DFT results

Al3AsSb2 [Pmm2] was studied in HSEsol, where its electron band mass equals 0.21 m0. Within PET-OMat-S (machine-learned potential), spinel ZnGa$_2$O$_4$ is found to have a lattice thermal conductivity at room temperature, averaged over x, y and z of 18.51 W/(m K) and a directionally averaged lattice thermal conductivity at room temperature without isotope scattering of 18.79 W/(m K). In the lab, it shows a thermal conductivity of 22.1 W/(m K) (single crystal, 295 K, laser flash diffusivity). ZrTa$_2$Rh$_9$ [P$\bar{3}$m1] (+2% uniaxial strain along [11-20]) was studied in r2SCAN, where its near-Fermi-level density of states (DOS, window half-width ≈ 0.4 eV) equals 0.648 states/eV per atom, its strain energy equals 6.843 meV atom⁻¹ and its σ (uniaxial, tension positive) equals 7.236 GPa. Within r2SCAN, BaSi$_2$ [P6/mmm] (-2% biaxial strain in the (11-20) plane) is found to have a near-Fermi-level density of states (DOS, window half-width ≈ 0.2 eV) of 0.562 states/eV per atom, a mean Fermi velocity ⟨v$_F$⟩ of 5.781 10⁵ m/s, a strain energy of 4.457 meV atom⁻¹ and an avg. in-plane stress (+ = tension) of -2.040 GPa. Within PBEsol, Mg$_2$NiN$_2$ [Fmmm] (remark: doubtful: it relaxed to a cell whose proportions differ from the given one's by over 8%) is found to have a near-Fermi-level density of states (DOS, window half-width ≈ 0.4 eV) of 0.439 states/eV per atom, a Voigt–Reuss–Hill shear modulus of 70.96 GPa, a VRH Young's modulus of 178.7 GPa, a maximum phonon frequency at Γ (simulation cell) of 753.7 cm^-1, a maximum site-projected spin moment of 0.801 Bohr magnetons and a ν$_H$ of 0.259. NbNi$_4$Ga [C2/m] (-1% biaxial strain in the (010) plane) was studied in LDA, where its near-Fermi-level density of states (DOS, window half-width ≈ 0.2 eV) equals 0.632 states/eV per atom. Within optB86b-vdW, Ti$_3$Pd$_3$GeSi$_2$ [P$\bar{6}$2m] is found to have an average volume per atom of 15.1 Å3/atom. RbMgBiCl$_6$ [P312] was studied in DD-PBE0, where its calculated smallest direct gap equals 6.545 eV.